Calculated properties

AgHoSb2 (P4/nmm)
functional: PBEsol
formation energy per atom: -0.7 eV atom⁻¹

HfReSi (P-62m)
functional: r2SCAN+rVV10
V/N: 16 Å³/atom

BaCuSi (P63/mmc)
functional: anisotropic Eliashberg theory in PBEsol
T_c obtained by solving the anisotropic Eliashberg equations: 1.3 K

Cd4PaSc3 (Im-3m)
functional: r2SCAN
V/N: 23 Å³/atom

ScZr (C2/m)
functional: r2SCAN
formation energy per atom: 0.0 eV atom⁻¹

Bi3(TeO6)(BO3) (P63)
functional: r2SCAN
magnetic moment: 0.0 Bohr magnetons per atom

Rb2GeI2Br2 (Fmm2), gap: HSE06, wavelength: 589, thickness: 500
functional: r2SCAN+rVV10 with independent particles and HSE06's gap, where absorption reaches 1 per μm
absorption onset (α = 1 μm⁻¹): 1.74 eV

GeScZn2 (P4/mmm)
functional: anisotropic Eliashberg theory in r2SCAN
anisotropic Eliashberg T_c (r2SCAN): 0.0 K

KS2Sb (C2/c)
functional: vdW-DF-cx
volumetric mass density: 3.26 g/cc
experiment: density 3.26 g/cm³ (monoclinic, X-ray density)

N2PtZr2 (I4/mmm)
functional: r2SCAN
V/N: 13 Å³/atom

HgTaS2 (P-6m2)
functional: r2SCAN
formation energy per atom: -0.9 eV atom⁻¹

KNi3PbS2 (R-3m)
functional: the learned potential PET-OMATPES, at its own relaxed structure and not DFT's
mean atomic volume of the MLFF-optimized structure: 21.08 Å³/atom
formation energy from a machine learning potential at its own optimized geometries: -0.499 eV atom⁻¹
MLIP energy above competing phases (MLIP-relaxed structures): 76 meV atom⁻¹

Br3InSn (R3c)
functional: r2SCAN
high-frequency dielectric constant: 5.24

AsCu2GeSr (I4mm)
functional: phonons alone in r2SCAN, at 300 K
electronic mean free path ℓ at T = 300 K calculated with r²SCAN: 11.3 nm

Br10OTa2Te4 (P-1)
functional: r2SCAN+D4
V/N: 32 Å³/atom
experiment: volume 31.20 Å³/atom (diffraction)

In4Sn (R3m)
functional: r2SCAN
volumetric mass density: 7.19 g/cc
energy relative to competing phases: 31 meV atom⁻¹
cohesive energy E_c: 2.54 eV atom⁻¹
electronic density of states at the Fermi level N(E_F): 0.44 per eV per atom